Simulation summary

| Crystal | Symmetry | System | Functional | Remark | Result | measured |
|---|---|---|---|---|---|---|
| monoclinic Ge4SSeTe2 | Pm | +3.38% shear, axes [100] and [010] | GLLB-SC | - | hole effective mass (harmonic mean over directions) 0.206 m_e | - |
| rhombohedral Cd7S6Se | R3m | -1.5% (0001) biaxial strain | rSCAN | - | hole effective mass (harmonic mean over directions) 0.441 m_e | - |
| Sn2AlTaO6 | P4/mmm | - | DFT-PBE | - | hole effective mass (harmonic mean over directions) 0.376 m_e | - |
| rhombohedral CsAuF2 | R-3m | - | mBJ | doubtful | hole effective mass (harmonic mean over directions) 3.237 m_e | - |
| LiPb2ReO6 | Fm-3m | - | DFT-r2SCAN | - | hole effective mass (harmonic mean over directions) 0.486 m_e; shear modulus (VRH average) 42.55 GPa; modulus of elasticity (Hill average) 112.8 GPa; elastic stiffness coefficient c11 144.0 GPa; elastic stiffness coefficient c12 89.56 GPa | - |
| orthorhombic SnGeSSe | Pmn21 | - | DFT (LDA) | - | hole effective mass (harmonic mean over directions) 0.317 m_e | - |
| tetragonal RbCs3BrICl2 | P4/mmm | - | DFT-PBE | doubtful | hole effective mass (harmonic mean over directions) 1.232 m_e | - |
| w-AlN | - | uniaxial strain ε = -1.6% along [0001] | DFT-PBE | - | hole effective mass (harmonic mean over directions) 0.669 m_e; ΔE vs. the undeformed cell 2.821 meV atom⁻¹; longitudinal stress in uniaxial tension (+) or compression (−) -4.819 GPa | - |
| trigonal PbCdSeTe | P3m1 | - | WC | - | hole effective mass (harmonic mean over directions) 0.371 m_e | - |
| monoclinic ZnHfSi2O7 | C2 | - | DFT-PBEsol | doubtful | hole effective mass (harmonic mean over directions) 2.830 m_e | - |
| tetragonal Ga2AlAs2P | I-4m2 | - | DFT-PBE | - | hole effective mass (harmonic mean over directions) 0.158 m_e; shear modulus (VRH average) 43.43 GPa; modulus of elasticity (Hill average) 107.4 GPa; elastic stiffness coefficient c11 133.4 GPa; elastic stiffness coefficient c12 22.53 GPa | - |
| cubic BaCl2 | Fm-3m | - | RPBE | - | hole effective mass (harmonic mean over directions) 1.354 m_e | - |
| ZnSnBr6 | - | 2D sheet | PBE+D3(BJ) | doubtful | hole effective mass (harmonic mean over directions) 0.895 m_e | - |
| beta-HGaO2 | - | - | DFT-PBE | doubtful | hole effective mass (harmonic mean over directions) 1.056 m_e | - |
| rhombohedral LiLaBr4 | R-3m | - | vdW-DF-C09 | - | hole effective mass (harmonic mean over directions) 1.552 m_e | - |
| rhombohedral ScBiO3 | R3c | - | WC | doubtful | hole effective mass (harmonic mean over directions) 2.377 m_e | - |
| rhombohedral Sc2F3Br3 | R3 | - | r2SCAN+D3(BJ) | doubtful | hole effective mass (harmonic mean over directions) 0.975 m_e | - |
| Ba2ZrTiO6 | Pmm2 | - | DFT-PBE | doubtful | hole effective mass (harmonic mean over directions) 1.299 m_e | - |
| cubic CdZnGa4O8 | F-43m | uniaxial strain ε = +1.2% along [110] | DFT-PBE | doubtful | hole effective mass (harmonic mean over directions) 1.944 m_e | - |
| orthorhombic Pb4S2SeTe | Pmm2 | - | DFT-PBEsol | doubtful: the gap is so narrow that the bands may be inverted | hole effective mass (harmonic mean over directions) 0.319 m_e | - |
| ScGaAl4N6 | Cm | - | DFT-PBE | doubtful | hole effective mass (harmonic mean over directions) 1.545 m_e | - |
| tetragonal YTaO4 | I41md | - | DFT-PBE | - | hole effective mass (harmonic mean over directions) 2.163 m_e; shear modulus (VRH average) 67.19 GPa; modulus of elasticity (Hill average) 178.8 GPa; elastic stiffness coefficient c11 368.3 GPa; elastic stiffness coefficient c12 18.10 GPa | YTaO4 (P2/c): Young's modulus 182 GPa (film, nanoindentation) |
| monoclinic K2SnCSiO7 | P21/m | - | DFT-PBE | doubtful | hole effective mass (harmonic mean over directions) 5.172 m_e | - |
| cubic HfPtSi | F-43m | - | DFT-PBE | - | hole effective mass (harmonic mean over directions) 0.420 m_e; shear modulus (VRH average) 64.77 GPa; modulus of elasticity (Hill average) 171.4 GPa; elastic stiffness coefficient c11 224.4 GPa; elastic stiffness coefficient c12 130.1 GPa | - |